{"formula": "CuAu-ordered GaAlAs2", "sg": "P-4m2", "case": "+1% biaxial strain in the (001) plane", "xc": "DFT (PBE)", "energy relative to the unstrained cell [meV/atom]": 1.477, "mean in-plane stress, positive in tension [GPa]": 1.033}
{"formula": "PtCo4Fe5", "sg": "P4/mmm", "xc": "SevenNet-0 (machine-learned potential)", "remark": "doubtful: it relaxed to a cell whose proportions differ from the given one's by over 8%", "elastic constant C44 [GPa]": 79.88, "Poisson's ratio (Hill average)": 0.293, "longitudinal speed of sound in a polycrystal [km/s]": 3.995, "transverse speed of sound in a polycrystal [km/s]": 2.162, "elastic Debye temperature [K]": 315.7}
{"formula": "cubic BaSnO3", "sg": "Pm-3m", "case": "-0.5% uniaxial strain along [111]", "xc": "DFT (PBEsol)", "lowest optical phonon at the zone centre (negative if imaginary) [cm⁻¹]": 124.5}
{"formula": "Mn3La3Sb4", "sg": "Fdd2", "xc": "DFT (PBE)", "energy of formation [eV per atom]": -0.51}
{"formula": "Al2CuCo", "sg": "P4/mmm", "xc": "DFT-LDA", "volume [Å³ per atom]": 11.7}
{"formula": "Mo3TiN4", "sg": "P-6m2", "xc": "DFT (PBE)", "remark": "doubtful: it includes the strain energy of another functional's geometry", "energy of formation [eV per atom]": -0.74}
{"formula": "ordered Sn0.5Ge0.5C", "sg": "Cm", "case": "-0.5% equibiaxial strain in (001)", "xc": "rev-vdW-DF2", "hole mass (harmonic mean over directions) [m_e]": 0.397}
{"formula": "SnHgLi", "sg": "P63/mmc", "xc": "DFT (PBE)", "density [g/cm³]": 7.739, "mean distance to the nearest neighbour [Å]": 3.004, "lattice constant a [Å]": 4.959, "lattice constant c [Å]": 6.573, "mean distance from the Hg site to its 11 nearest neighbours [Å]": 3.179}
{"formula": "AlCuLa2", "sg": "P4/mmm", "xc": "PET-OMAD-S (machine-learned potential)", "remark": "doubtful: it relaxed to a cell whose proportions differ from the given one's by over 8%; without LO-TO splitting", "top optical phonon [cm⁻¹]": 228}
{"formula": "Li4BN2Cl", "sg": "P4/mmm", "xc": "PET-MAD-S 1.6 (machine-learned potential)", "elastic constant C11 [GPa]": 63.05, "elastic constant C12 [GPa]": 44.57, "elastic constant C13 [GPa]": -0.03, "elastic constant C33 [GPa]": 0.34, "elastic constant C44 [GPa]": 0.06}
{"formula": "SnGe4Si", "sg": "C2", "xc": "r2SCAN+rVV10", "remark": "doubtful: it includes the strain energy of another functional's geometry", "energy of formation [eV per atom]": 0.19}
{"formula": "2H-silicon carbide", "sg": "P63mc", "xc": "optB88-vdW", "volume [Å³ per atom]": 10.7, "expt.": "volume = 10.34 Å³/atom (diffraction)"}